DFT results

DFT (r2SCAN) run on Cu7Ag (space group C2/m) finished: mean atomic volume = 12.2 Å³/atom
r2SCAN+rVV10 run on PtH14C10O4 (space group P-1, triclinic) finished: mean atomic volume = 9.0 Å³/atom [observed: volume 9.54 Å³/atom (200 K, diffraction)]
DFT (r2SCAN) run on PtCuAu (space group Cmcm, orthorhombic) finished: mean atomic volume = 14.9 Å³/atom
r2SCAN+U run on Rb2NaU2O7 (space group Cmcm, orthorhombic) finished: mean atomic volume = 17.5 Å³/atom
DFT (r2SCAN) run on Ti4Mo3 (space group Cm) finished: mean atomic volume = 16.2 Å³/atom
r2SCAN+U run on Li3Ni4O8 (space group C2/m, monoclinic) finished: mean atomic volume = 8.8 Å³/atom
DFT (r2SCAN) run on TiMo11 (space group Cmmm, orthorhombic) finished: mean atomic volume = 15.6 Å³/atom
r2SCAN+U run on RaMn2O3 (space group Immm, orthorhombic) finished: mean atomic volume = 14.8 Å³/atom
DFT (r2SCAN) run on ordered Hf2Ga0.5Al0.5 (space group P4/mcc, tetragonal) finished: mean atomic volume = 19.9 Å³/atom
r2SCAN+rVV10 run on Tl3Pr3HfS8 (space group R-3m) finished: mean atomic volume = 28.6 Å³/atom
r2SCAN+U run on NaAg2CuF6 (space group P21/c) finished: mean atomic volume = 12.8 Å³/atom
DFT (r2SCAN) run on LiAu6In (space group P-6m2, hexagonal) finished: mean atomic volume = 17.5 Å³/atom
DFT (r2SCAN) run on BaGeOF4 (space group Pbcm, orthorhombic) finished: mean atomic volume = 13.5 Å³/atom
DFT (r2SCAN) run on LaRhPdAs2 (space group P4/nmm, tetragonal) finished: mean atomic volume = 19.1 Å³/atom
DFT (r2SCAN) run on La8CO4N3 (space group R-3m, rhombohedral) finished: mean atomic volume = 18.1 Å³/atom
r2SCAN+rVV10 run on C4H7NO2S (space group P2_12_12_1, orthorhombic) finished: mean atomic volume = 8.8 Å³/atom [observed: volume 9.34 Å³/atom (293 K, diffraction)]